PBEsol predicts that TiHf$_2$NbO$_8$ in No. 3 (-0.75% uniaxial strain parallel to [010]) has a magnetic moment of 0.06 μB per atom.
GFN1-xTB (tight binding) gives In3GaN4 in P3m1 a relative energy E$_{rel}$ (reference: Pm structure) of 14.50 meV/atom.
PBE+U gives Li$_2$CrF$_5$ in No. 15 a volume of 10.9 Å³/atom.
Experimentally, CoGe (P213) has a Debye temperature of 403 K (calorimetric, T^3 term of the low-temperature heat capacity). PET-OMat-S (machine-learned potential) predicts that CoGe in No. 221 has an isotropic aggregate V$_P$ of 4.456 km s⁻¹, a polycrystalline transverse sound velocity of 1.526 km s⁻¹ and an elastic-constant Debye temperature T$_D$ of 222.4 K.
PBE predicts that BaCo4P12 in Im-3 has a volume of 14.4 Å³/atom.
PBEsol predicts that CuAu-ordered Ga$_{0.5}$In$_{0.5}$P in No. 115 has a volume of 22.6 Å³/atom.
When SrHfO3 (cubic perovskite, Pm-3m) at ambient pressure is measured, the band gap is 6.1 eV. HSE06@PBE predicts that cubic SrHfO3 in Pm-3m (at 8 GPa) has a theoretical electronic band gap of 5.60 eV.
SevenNet-l3i5 (machine-learned potential) predicts that In4PO4Cl in C2/m has a Voigt–Reuss–Hill shear modulus of 28.92 GPa and a VRH Young's modulus of 75.87 GPa.
r2SCAN predicts that TiVCo2Si2 in Pmn21 (+1.5% biaxial strain in the (001) plane) has a density of states within about 0.4 eV of the Fermi energy of 0.713 states/eV per atom, a strain energy per atom of 6.190 meV/atom and a mean in-plane normal stress in the tension-positive convention of 5.251 GPa.
optB88-vdW predicts that MgPtTiO4 in Imma (remark: doubtful: it includes the strain energy of another functional's geometry) has an E$_{form}$ of -2.26 eV atom⁻¹.
Measurements on Si0.5Ge0.5 (alloy, amorphous) find an optical gap of 1.45 eV (film, hydrogenated a-Si,Ge:H, about 50 at.% Ge, glow discharge, Tauc plot). B3LYP predicts that SiGe in P-3m1 (-4.5% uniaxial strain along [0001], other dimensions held) has a theoretical electronic band gap of 1.21 eV.
optB88-vdW predicts that ordered TlBr$_{0.5}$Cl$_{0.5}$ in No. 123 has a theoretical smallest valence-to-conduction band gap at the same k-point of 1.901 eV.
SevenNet-0 (machine-learned potential) predicts that hexagonal CrSi$_2$ (+3% uniaxial strain parallel to [0001]) has a softest optical mode frequency at q = 0 (negative if unstable) of 116.6 1/cm.
PET-OMat-S (machine-learned potential) gives AgAl$_7$ in No. 166 an E$_{form}$ of -0.01 eV atom⁻¹.
PBE predicts that NaPSSe in No. 160 (remark: doubtful) has a direction-averaged hole mass m$_h$ (harmonic mean) of 0.777 m_0.
PBEsol predicts that LiPbBr3 in Pm-3m has an elastic constant C$_{44}$ of 1.64 GPa and an isotropic Poisson ratio (VRH) of 0.362.